DFT results

Within GGA-PBEsol, SnCo₂Hf in P4/mmm is found to have a total magnetic moment per atom of 0.25 μB/atom. As measured, SnCo2Hf (Fm-3m) has a saturation moment per atom of 0.3875 μB.
Within WC, CrMo₂N in P6₃/mmc is found to have a total magnetic moment per atom of 0.27 μB/atom.
GaFe₂C in P-6m2 ((10-10) in-plane biaxial strain of -3%) was studied in HSE, where its total magnetic moment per atom equals 0.00 μB/atom.
Within GGA-PBEsol, Pd₉Co₂Mn in P4/mmm is found to have a total magnetic moment per atom of 0.89 μB/atom.
CuNi in Pm-3m was studied in MS-B86bl, where its total magnetic moment per atom equals 0.11 μB/atom.
Cu₃PbO₄ in Pc was studied in GGA-PBEsol, where its total magnetic moment per atom equals 0.13 μB/atom.
FeCa₃N₃ in Cmcm was studied in SCAN+rVV10, where its total magnetic moment per atom equals 0.43 μB/atom.
Within GGA-PBEsol, Co6Ru in C2/m is found to have a total magnetic moment per atom of 1.23 μB/atom.
MoCrTi₂ in P4/mmm was studied in r²SCAN, where its total magnetic moment per atom equals 0.69 μB/atom.
Within HSE, PbMnSc in P4/nmm (lattice fixed to that of ScMnGe) is found to have a total magnetic moment per atom of 1.25 μB/atom.
Within GGA-PBEsol, La2FeRu2Ni in C2/m is found to have a total magnetic moment per atom of 0.40 μB/atom.
Ga₃Mn₂ in P-3m1 (magnetic ordering: ferromagnetic) was studied in GGA-PBEsol, where its total magnetic moment per atom equals 0.64 μB/atom.
Y2Mo2O7 in Fd-3m (at 10 GPa) was studied in HSE, where its total magnetic moment per atom equals 0.36 μB/atom.
Within GGA-PBEsol, HfPdFeGa in I-4m2 (+3.6% shear strain between [001] and [110]) is found to have a total magnetic moment per atom of 0.00 μB/atom.
Within revPBE0, TiMn₂ZnO₆ in R3 ((0001) in-plane biaxial strain of -0.75%) is found to have a total magnetic moment per atom of 0.20 μB/atom.
Within AM05+SOC, 1T-VSe2 in P-3m1 is found to have a total magnetic moment per atom of 0.22 μB/atom.